Calculated properties

Calculations on ThPb in Pm-3m, No. 221 with r2SCAN (remark: doubtful) yield a mean Fermi velocity of 3.328 10⁵ m/s.
With MACE-MPA-0 (machine-learned potential), we obtain for SrCaPb2S6 in I-42m a lowest optical phonon at the zone centre (negative if imaginary) of -136.3 cm⁻¹.
With revPBE, we obtain for YSeH in P-6m2, No. 187 (under biaxial strain of +1% in the (0001) plane) a volume of 17.2 Å³ per atom.
Calculations on GaAlAs2 in P3m1 with PBEsol yield a lowest optical phonon at the zone centre (negative if imaginary) of 60.11 cm⁻¹.
With PET-OMAD-S (machine-learned potential), we obtain for LiRhSc2 in Fm-3m a volume of 16.9 Å³ per atom.
With r2SCAN+D3(BJ), we obtain for bromine trifluoride in Cmc21, No. 36 (+3% uniaxial strain parallel to [001]) a density of 3.764 g/cm³, a mean distance to the nearest neighbour of 1.833 Å and a longest distance from Br to its first shell of neighbours of 1.807 Å.
Calculations on Al2AsPO8 in P222, No. 16 (under biaxial strain of -2.4% in the (100) plane) with PBE0@PBE yield a theoretical band gap of 6.26 eV.
With MACE-MPA-0 (machine-learned potential), we obtain for InGaSb2 in Cm, No. 8 a volume of 26.5 Å³ per atom.
With SevenNet-l3i5 (machine-learned potential), we obtain for Mg5Zn2O7 in C2/m, No. 12 a formation energy of -2.31 eV per atom.
Calculations on LaGdCu2O4 in C2/m, No. 12 with PBE yield a volume of 17.4 Å³ per atom.
With PBE, we obtain for SnGe3 in Cm (+4.5% shear strain between [001] and [100]) a theoretical band gap of 0.00 eV.
Calculations on Nb2TaCN2 in I4mm, No. 107 with r2SCAN yield a volume of 11.0 Å³ per atom.
With LDA, we obtain for InGaPAs in R3m, No. 160 (under biaxial strain of -1.5% in the (0001) plane) a strain normal to the (0001) plane of 0.836 %.
With SevenNet-0 (machine-learned potential), we obtain for Ru2NiAgAl4 in R-3m, No. 166 a formation energy of -0.53 eV per atom.
Calculations on Ag5NI2 in R-3m, No. 166 with PBE yield a density of states within about 0.2 eV of the Fermi level of 0.186 states/eV per atom.
With PBE, we obtain for SiGe in Pmma, No. 51 (-2.4% uniaxial strain parallel to [001]) (remark: without LO-TO splitting) a highest zone-center phonon of 472 cm⁻¹. Measurements on Si0.5Ge0.5 (diamond-type random alloy, Fd-3m) find a highest zone-centre phonon of 490 cm⁻¹ (film, 300 K, Raman scattering).
With PBEsol, we obtain for InGaN2 in R-3m, No. 166 (keeping the InAlN2 lattice) a mean distance to the nearest neighbour of 2.150 Å and a mean distance from the Ga site to its 6 nearest neighbours of 2.114 Å.
Calculations on MnFe2Pt3Ni6 in Pmm2, No. 25 with PBEsol yield a lattice constant a of 3.633 Å, a lattice constant b of 3.637 Å, a lattice constant c of 10.93 Å, a density of 12.70 g/cm³, a mean distance to the nearest neighbour of 2.555 Å and a shortest distance from Mn to its first shell of neighbours of 2.570 Å.
With r2SCAN+rVV10, we obtain for Hf4S7Se in P3m1, No. 156 (under biaxial strain of -0.75% in the (0001) plane) a hole mass (harmonic mean over directions) of 0.720 m_e, an energy relative to the unstrained cell of 1.531 meV/atom and a mean in-plane stress, positive in tension of -1.353 GPa.
Calculations on LiMg6GaO8 in P4/mmm, No. 123 (-2% uniaxial strain parallel to [110]) with PBE yield an electron effective mass of 0.43 electron masses.
With PBE+rVV10L, we obtain for TiSnWSe6 in Cm, No. 8 a density of states within about 0.2 eV of the Fermi level of 0.419 states/eV per atom.
With PBE+D3(BJ), we obtain for AlB2N2P in Cm, No. 8 (-1% uniaxial strain parallel to [001]) a lowest optical phonon at the zone centre (negative if imaginary) of 179.8 cm⁻¹, a mean electronic relative permittivity of 5.977 and a long-wavelength refractive index (mean over directions) of 2.445.
Calculations on C54 titanium digermanide in Fddd, No. 70 with PBEsol yield a volume of 15.5 Å³ per atom. Experiment gives it a volume of 15.97 Å³/atom (diffraction).
Calculations on ditantalum silicide in Fm-3m, No. 225 with rev-vdW-DF2 yield an elastic constant C13 of 158.6 GPa, an elastic constant C33 of 195.3 GPa and an elastic constant C44 of 38.27 GPa.
With PBE, we obtain for InAlSb2 in R3m, No. 160 a shear modulus (Hill average) of 23.49 GPa, a Young's modulus (Hill average) of 59.40 GPa, an elastic constant C11 of 77.22 GPa, an elastic constant C12 of 26.74 GPa and an elastic constant C13 of 22.01 GPa.
With PBE, we obtain for AlB2-type zirconium diboride (uniaxially strained by +3.6% along [11-20], zero transverse strain) a mean distance to the nearest neighbour of 2.065 Å, a shortest distance from Zr to its first shell of neighbours of 2.551 Å and a longest distance from Zr to its first shell of neighbours of 2.583 Å.
Calculations on TiMoS4 in Cm, No. 8 with LDA yield a formation energy of -1.15 eV per atom.
With r2SCAN+rVV10, we obtain for In3B4As7 in Cm, No. 8 (under 2 GPa) a lattice constant a of 9.962 Å, a lattice constant b of 7.003 Å, a lattice constant c of 9.898 Å, a density of 5.039 g/cm³, a mean distance to the nearest neighbour of 2.064 Å and a mean distance from the As site to its first shell of neighbours of 2.002 Å.
Calculations on Ge2Si3 in C2/m, No. 12 (+2% (001) biaxial strain, out-of-plane dimension fixed) with PBEsol yield a theoretical smallest direct gap of 0.758 eV.
Calculations on ZrTaSi2 in Pmmm with PBEsol+SOC yield a density of states within about 0.2 eV of the Fermi level of 0.536 states/eV per atom.
With r2SCAN, we obtain for MoPAs in Cmc21, No. 36 a volume of 15.8 Å³ per atom.
Calculations on Na2SrGeS4 in I-42m, No. 121 (uniaxially strained by +3% along [001], zero transverse strain) with r2SCAN yield a mean distance to the nearest neighbour of 2.463 Å, a shortest distance from Ge to its first shell of neighbours of 2.226 Å and a longest distance from Ge to its first shell of neighbours of 2.226 Å.